{"compound": "Al3P2Sb", "space_group": "No. 119", "system": "+2% biaxial (001) strain at constant perpendicular cell length", "method": "GLLB-SC", "calculated minimum vertical band gap [eV]": 2.202}
{"compound": "ordered In0.2Al0.8P", "space_group": "No. 44", "system": "+6.75% shear, axes [100] and [001]", "method": "GW (G0W0@r2SCAN)", "calculated minimum vertical band gap [eV]": 2.193}
{"compound": "lithium triniobate", "space_group": "No. 8", "system": "at 2 GPa", "method": "PBEsol", "calculated minimum vertical band gap [eV]": 2.509, "observed": "LiNb3O8 (P21/c) at ambient pressure: band gap = 3.71 eV (powder, diffuse reflectance)"}
{"compound": "CdAgAsS4", "space_group": "No. 82", "method": "evGW0@r2SCAN", "calculated minimum vertical band gap [eV]": 2.853}
{"compound": "ordered Hg0.2Zn0.8Te", "space_group": "No. 119", "system": "at 4 GPa", "method": "PBEsol", "calculated minimum vertical band gap [eV]": 0.958}
{"compound": "chalcopyrite SnMgP2", "method": "HSE06", "calculated minimum vertical band gap [eV]": 2.104}
{"compound": "NbOClBr2", "space_group": "No. 5", "system": "-1.6% [100] uniaxial strain", "method": "HSE06+D3(BJ)", "calculated minimum vertical band gap [eV]": 3.203, "total energy per atom referenced to zero strain [meV per atom]": 0.519, "longitudinal stress in uniaxial tension (+) or compression (−) [GPa]": -0.453}
{"compound": "HgI2", "space_group": "Cmc21", "system": "at 2 GPa", "method": "HSE06+D3", "calculated minimum vertical band gap [eV]": 2.623, "observed": "HgI2 (tetragonal (red), P42/nmc) at ambient pressure: band gap = 2.1 eV (single crystal)"}
{"compound": "scandium aluminate", "space_group": "No. 26", "method": "TASK", "calculated minimum vertical band gap [eV]": 4.886}
{"compound": "In3TlBr4", "space_group": "No. 65", "method": "rev-vdW-DF2", "calculated minimum vertical band gap [eV]": 1.208}
{"compound": "AlZn2LiO4", "space_group": "No. 121", "method": "TASK", "calculated minimum vertical band gap [eV]": 4.211}
{"compound": "Zn3STe2", "space_group": "No. 44", "method": "r2SCAN+rVV10", "calculated minimum vertical band gap [eV]": 1.578}
{"compound": "AlIn2AsSb2", "space_group": "No. 119", "system": "+4.5% biaxial (001) strain at constant perpendicular cell length", "method": "TASK", "calculated minimum vertical band gap [eV]": 0.417}
{"compound": "Sn2TiS2Se4", "space_group": "P-3m1", "system": "+3% biaxial strain in the (0001) plane", "method": "r2SCAN+D3(BJ)", "calculated minimum vertical band gap [eV]": 0.356}
{"compound": "ZnMg3Ge2O8", "space_group": "No. 166", "system": "keeping the Mg3ZnSi2O8 lattice", "method": "HSE06", "calculated minimum vertical band gap [eV]": 4.860}
{"compound": "NbBiBa2O6", "space_group": "No. 12", "system": "-0.8% [001] uniaxial strain", "method": "HSE06", "calculated minimum vertical band gap [eV]": 3.138, "observed": "NbBiBa2O6 (double perovskite, R-3): smallest direct gap = 3.24 eV (film, UV-vis transmission and reflection)"}
{"compound": "ordered Mg0.5Hg0.5S", "space_group": "No. 31", "method": "TPSS", "calculated minimum vertical band gap [eV]": 1.674}
{"compound": "RbNaLi2Se2", "space_group": "P4mm", "system": "on the lattice of RbNaLi2S2", "method": "optB88-vdW", "calculated minimum vertical band gap [eV]": 2.247}
{"compound": "AlSc2N3", "space_group": "No. 139", "system": "+2% biaxial (001) strain at constant perpendicular cell length", "method": "WC", "calculated minimum vertical band gap [eV]": 0.416}
{"compound": "double perovskite La2MgGeO6", "system": "+3% [11-20] uniaxial strain", "method": "HSE12+SOC", "calculated minimum vertical band gap [eV]": 6.463, "total energy per atom referenced to zero strain [meV per atom]": 7.972, "longitudinal stress in uniaxial tension (+) or compression (−) [GPa]": 7.363}
{"compound": "LaPdSb", "space_group": "F-43m", "method": "HSEsol", "calculated minimum vertical band gap [eV]": 1.354}
{"compound": "cobalt phosphosulfide", "space_group": "No. 31", "system": "-1% [100] uniaxial strain", "method": "revTPSS", "remark": "doubtful: the gap is so narrow that the bands may be crossed or inverted", "calculated minimum vertical band gap [eV]": 0.835}
{"compound": "Ag2SrBaP2", "space_group": "No. 164", "method": "TASK", "calculated minimum vertical band gap [eV]": 1.299}
{"compound": "Tl2H2I3Br", "space_group": "No. 42", "system": "ε_biax = +1% in the (001) plane", "method": "HISS", "calculated minimum vertical band gap [eV]": 3.045, "total energy per atom referenced to zero strain [meV per atom]": 0.541, "⟨σ∥⟩ (tension positive) [GPa]": 0.256}
{"compound": "Li2InBS4", "space_group": "I-4", "method": "DD-RSH-CAM", "calculated minimum vertical band gap [eV]": 4.812}
{"compound": "ordered Mg0.5Zn0.5O", "space_group": "No. 123", "system": "+3% [110] uniaxial strain", "method": "LDA", "calculated minimum vertical band gap [eV]": 3.059, "observed": "Mg0.5Zn0.5O (alloy, P63mc): band gap = 4.5 eV (film)"}
{"compound": "magnesium orthostannate", "space_group": "No. 74", "method": "r2SCAN+D3(BJ)", "calculated minimum vertical band gap [eV]": 2.284}
{"compound": "BeZn4Se4Te", "space_group": "Imm2", "method": "evGW0@r2SCAN", "calculated minimum vertical band gap [eV]": 2.633}
{"compound": "PtMgO3", "space_group": "No. 63", "method": "HSE06", "calculated minimum vertical band gap [eV]": 3.562}
{"compound": "Be2Zn3CdSe2Te4", "space_group": "C2", "system": "+1% uniaxial strain along [100]", "method": "LDA", "calculated minimum vertical band gap [eV]": 1.114}
{"compound": "half-Heusler RuZrTe", "method": "WC", "calculated minimum vertical band gap [eV]": 1.153}
{"compound": "TiHf2GeO8", "space_group": "No. 21", "method": "RS-DDH", "calculated minimum vertical band gap [eV]": 5.256}